Simulation summary

layered perovskite Ti3La2K2O10; HSE06; calculated bandgap 3.57 eV; vs lab value: band gap 3.5 eV
NaZnN in P63/mmc; r²SCAN; magnetic moment 0.00 μ_B/atom
Ti3Fe9Si4 in Pm-3m; PBE; E_form -0.58 eV atom⁻¹
alpha-PbO2-type MnF2, transition: Néel; r2SCAN+U fit to orders, Monte Carlo; Néel temperature TN from a fit to the energies of magnetic orderings 58 K; vs lab value: MnF2 (rutile, P42/mnm): Néel temperature 67 K
MnRhIr in P4/mmm; r²SCAN; E_form -0.31 eV atom⁻¹
W3CuTeI5 in P-1; HSE06; calculated smallest direct band-gap energy Eg,dir 2.13 eV
CrNa2As in Cmcm; r²SCAN; volume 22.8 Å^3/atom
IrNiEu in Imma; the Hubbard-I limit (on PBEsol, with multiplets scaled to measurement); valence of the f ion in the Hubbard-I limit 3; VB → f electron transfer energy in the Hubbard-I limit 0.2 eV
V2CdO5Cl2 in C2/m; r2SCAN+rVV10; modulus of rigidity 25 GPa; tensile modulus 65 GPa
Tl3CrS4 in I-43m; r²SCAN; largest local moment 1.27 Bohr magnetons; saturation magnetisation μ_0M_s 0.05 T; unsigned degree of spin polarisation at EF 100 %; magnetic energy difference ΔE = E_other − EFM (lowest-energy other order) 2 meV per magnetic atom
PdNi2O3 in P-3m1; r2SCAN+U; crystal density 7.59 g/cc; E_compound − E_competing phases 177 meV per atom
YCsI3 in P63/mmc; r2SCAN+rVV10; weight loss as iodine in the first decomposition step 21.1 %
TlSbTe2 in R-3m; r2SCAN+rVV10; volume 33.7 Å^3/atom
Ca4SrO5 in Immm; HSE06; volume 14.5 Å^3/atom
Ga2IrLi in Fm-3m; r²SCAN; magnetic moment 0.00 μ_B/atom
CsYZnTe3 in Cmcm; HSE06; calculated bandgap 2.18 eV
AlCsO2 in Fd-3m; r2SCAN+rVV10; crystal density 4.80 g/cc; E_compound − E_competing phases -167 meV per atom; crystal binding energy relative to isolated atoms 5.40 eV atom⁻¹
SrNiH3 in Pm-3m; r²SCAN; magnetic moment 0.00 μ_B/atom
Os2TaB in C2/m, no spin; r²SCAN; E_form -0.36 eV atom⁻¹
BiLi3 in P63/mmc; r²SCAN; E_form -0.63 eV atom⁻¹; vs lab value: BiLi3 (BiF3 type (D0_3), Fm-3m): formation enthalpy -224 kJ/mol (298 K)
Cs2NaAcI6 in P21/c; HSE06; calculated bandgap 4.95 eV
CdBiO2Cl in I4mm; HSE06; calculated smallest direct band-gap energy Eg,dir 2.97 eV
AuCaSb in P63mc; r²SCAN; E_form -0.92 eV atom⁻¹
Ac4Cu3IrO12 in C2/m; r²SCAN; crystal density 9.74 g/cc; E_compound − E_competing phases 19 meV per atom; crystal binding energy relative to isolated atoms 5.62 eV atom⁻¹; density of states at the Fermi level 0.24 per eV per atom